DFT-PBE gives CrP2O6 (I4122, tetragonal) a calculated least direct gap of 1.66 eV.
PBE0 predicts that MgSrF4 (Cmc21, orthorhombic) has a calculated least direct gap of 9.84 eV, a density of 3.85 g/cm³ and an energy above competing phases of 22 meV/atom. In the lab, MgSrF4 (Cmcm) shows a density of 3.9 g/cm³ (X-ray density, X-ray powder diffraction).
DFT-HSE06 gives β-BiCsS2 (P21/c, monoclinic) a calculated least direct gap of 2.08 eV. In the lab, BiCsS2 (P21/c) shows a band gap of 1.43 eV (β, CsSbS2 type).
DFT-HSE06 gives MgB2O4 (P21/c, monoclinic) a calculated least direct gap of 6.85 eV.
DFT-HSE06 gives La2GeI2 (Pmmn, orthorhombic) a calculated least direct gap of 0.52 eV.
DFT-HSE06 predicts that GdPdBi (F-43m) has a calculated least direct gap of 0.50 eV. In the lab, GdPdBi (F-43m) shows a band gap of 0.08 eV (polycrystal, Arrhenius slope of high-temperature resistivity).
DFT-r2SCAN gives GaTeI (R3m, rhombohedral) a calculated least direct gap of 1.21 eV.
DFT-HSE06 predicts that LuLiTeSe (R3m, rhombohedral) has a calculated least direct gap of 3.13 eV, a density of 6.47 g/cm³ and an energy above competing phases of 18 meV/atom.
DFT-HSE06 predicts that CaPbO3 (Pnma) has a calculated least direct gap of 1.71 eV and a calculated band gap with spin-orbit coupling of 1.70 eV.
DFT-r2SCAN predicts that NiCu2O3 (C2/c, monoclinic) has a calculated least direct gap of 0.88 eV.
DFT-HSE06 predicts that LuTlTe2 (P63/mmc, hexagonal) has a calculated least direct gap of 2.35 eV.
DFT-HSE06 gives TlOCl (Pmmn, orthorhombic) a calculated least direct gap of 2.20 eV.
DFT-r2SCAN predicts that In2CdBa3O5S2 (I-4m2, tetragonal) has a calculated least direct gap of 1.72 eV.
r²SCAN+U+rVV10 gives VTlHBr2 (C2, monoclinic) a calculated least direct gap of 2.01 eV.
DFT-HSE06 gives NbBr4 (C2/m, monoclinic) a calculated least direct gap of 1.80 eV.
DFT-HSE06 gives cubic perovskite ZrSrO3 a calculated least direct gap of 5.27 eV.
DFT-HSE06 gives TiGeO4 (Cmmm) a calculated least direct gap of 2.90 eV.
DFT-HSE06 predicts that La2SnS5 (Pbam) has a calculated least direct gap of 0.75 eV.
DFT-HSE06 gives Cu2FeTiS4 (P-4m2) a calculated least direct gap of 1.15 eV and a density of 3.86 g/cm³.
DFT-HSE06 predicts that RbBrCl2 (P4/mmm, tetragonal) has a calculated least direct gap of 3.06 eV.
DFT-HSE06 gives MoSCl (F-43m, cubic) a calculated least direct gap of 1.86 eV.
DFT-HSE06 predicts that Te2BrCl (C2/m, monoclinic) has a calculated least direct gap of 1.55 eV.
DFT-HSE06 predicts that In2BeAt4 (P21, monoclinic) has a calculated least direct gap of 2.41 eV.
r²SCAN+U predicts that NbV3O8 (Cm) has a calculated least direct gap of 0.70 eV.
r²SCAN+U+rVV10 predicts that Ti2CsCl7 (I41/amd, tetragonal) has a calculated least direct gap of 1.99 eV.
DFT-r2SCAN predicts that Li6NI2Br (Fm-3m, cubic) has a calculated least direct gap of 3.15 eV.
DFT-r2SCAN predicts that LiOH·2H2O (P1) has a calculated least direct gap of 5.65 eV.
HSEsol gives Cs3SbS3 (P213, cubic) a calculated least direct gap of 3.54 eV, a calculated band gap with spin-orbit coupling of 3.43 eV, a density of 3.85 g/cm³ and an energy above competing phases of -82 meV/atom.
DFT-HSE06 gives SnAg2Te3 (Cc, monoclinic) a calculated least direct gap of 0.40 eV.
DFT-HSE06 gives AgCsCl2 (P4/nmm, tetragonal) a calculated least direct gap of 4.04 eV.
DFT-HSE06 predicts that Mg(OH)2·H2O (C2, monoclinic) has a calculated least direct gap of 5.06 eV.
DFT-HSE06 gives PbCaNaK (F-43m, cubic) a calculated least direct gap of 0.49 eV.